HgCd3S2Se2 (P3m1, no. 156), +3% biaxial strain in the (0001) plane; Stillinger-Weber (force field); wavenumber of the lowest-lying optical phonon at the Brillouin zone centre (negative if imaginary) 45.91 cm⁻¹
Cu3PdN (Pm-3m, no. 221), -1.5% biaxial strain in the (110) plane; PBE; theoretical E_g 0.00 eV
Heusler Cu2CoSn; PET-OMat-S (machine-learned potential); ΔH_f 0.19 eV atom⁻¹
TaNb4CrN6 (P3m1, no. 156); PBEsol; theoretical E_g 0.00 eV
AgLi5AlSn (R3m, no. 160); PET-OMat-S (machine-learned potential); atomic volume 17.2 Å³ per atom
NaBiZr2O6 (R3); MACE-MPA-0 (machine-learned potential); wavenumber of the lowest-lying optical phonon at the Brillouin zone centre (negative if imaginary) 108.0 cm⁻¹
InGaO3 (R32, no. 155), +1% biaxial strain in the (0001) plane; LDA (remark: doubtful); directionally averaged hole effective mass (harmonic mean) 2.251 m_e
Fe3Ag (Pm-3m, no. 221); LDA; DOS within ~0.2 eV of E_F 1.152 states/eV per atom; spin polarization around the Fermi energy -2.19 %; polycrystalline shear modulus in the Voigt-Reuss-Hill approximation 81.08 GPa; E_Hill 206.5 GPa; elastic tensor component C11 203.2 GPa; elastic tensor component C12 125.9 GPa
antiperovskite Sc3InN; PBE (remark: without LO-TO splitting); maximum zone-center phonon frequency (no LO-TO splitting) 456 cm⁻¹
MgLa4HgSe8 (I-4, no. 82); PBE; atomic volume 26.7 Å³ per atom
HfTaTi2Si4 (Pmm2, no. 25), at 3 GPa; vdW-DF-cx; DOS within ~0.2 eV of E_F 0.561 states/eV per atom
Cs2HfF6 (Fm-3m, no. 225), at 5 GPa; PBE (remark: doubtful); directionally averaged hole effective mass (harmonic mean) 6.095 m_e
Ti2Ta2Ru5Al (Amm2, no. 38); MACE-MPA-0 (machine-learned potential); B_0 245 GPa
CuCdSn2O6 (R3); PBEsol; ΔH_f -1.32 eV atom⁻¹
Ti3GeO8 (Pm, no. 6), -2% uniaxial strain along [010]; PBEsol; lattice constant a 5.738 angstrom; b-axis length 3.652 angstrom; c-axis length 9.017 angstrom; crystal density 3.026 g/cm³; average distance from each atom to its closest neighbor 1.814 angstrom; shortest Ge–X distance (X in the first shell) 1.751 angstrom
calcite-type NiCO3; PBEsol; largest local magnetic moment (spin contribution) 1.509 μB; vs measured: ordered moment 1.9 μB (for Ni, at 4.5 K, by neutron diffraction, on a powder)
InAuPdSn (F-43m, no. 216); PET-OMat-S (machine-learned potential); atomic volume 20.6 Å³ per atom
Ti4CoNiCu2 (P4mm), +1.2% biaxial strain in the (110) plane; PBE; lattice strain perpendicular to the (110) planes -0.968 %
AsSbSTe2, two-dimensional crystal; PBE (remark: doubtful); valence band maximum below the vacuum level 5.87 eV
Ga3Al3N5Sb (P3m1, no. 156); PBE; atomic volume 13.8 Å³ per atom
Ta2O5 (Pbam, no. 55); MACE-MPA-0 (machine-learned potential) (remark: doubtful: it relaxed to a cell whose proportions differ from the given one's by over 8%); atomic volume 17.4 Å³ per atom; vs measured: Ta2O5 (Pmmm): volume 12.73 Å³/atom (diffraction)
C, two-dimensional crystal, -0.5% biaxial strain in its plane; PBE (remark: doubtful: it includes the strain energy of another functional's geometry); strain-induced change in total energy 4.720 meV/atom
In3GaAsBi3 (Pmm2, no. 25); AM05; DOS within ~0.2 eV of E_F 0.096 states/eV per atom
Ti2NbVN4 (C2/m, no. 12), +0.8% biaxial strain in the (100) plane; GFN1-xTB (tight binding); atomic volume 8.3 Å³ per atom
Ga4SeS3 (P3m1), +0.75% biaxial strain in the (0001) plane; PBE0@PBE; theoretical minimum direct band gap 2.671 eV
In2GaAlAs4 (Pm, no. 6); optB88-vdW; ΔH_f -0.33 eV atom⁻¹
Ta2CrC3 (Immm, no. 71); MACE-MPA-0 (machine-learned potential); ΔH_f -0.38 eV atom⁻¹
Cs2PbGeI6 (Fm-3m, no. 225); PBEsol; directionally averaged hole effective mass (harmonic mean) 0.072 m_e; polycrystalline shear modulus in the Voigt-Reuss-Hill approximation 9.35 GPa; E_Hill 24.16 GPa; elastic tensor component C11 46.59 GPa; elastic tensor component C12 5.76 GPa
Na2CuF4 (P2_1/c, no. 14); r2SCAN (remark: doubtful); effective mass of electrons 5.86 m_e
Sr2CoGa3 (P6_3/mmc, no. 194); PBE; largest local magnetic moment (spin contribution) 0.790 μB
beta-HgS (F-43m, no. 216); revPBE; theoretical E_g 0.00 eV; vs measured: HgS (F-43m): optical gap 0.54 eV (film, absorption edge from transmission and reflection)
CdGa2O4 (I-4, no. 82); MACE-MPA-0 (machine-learned potential); atomic volume 15.1 Å³ per atom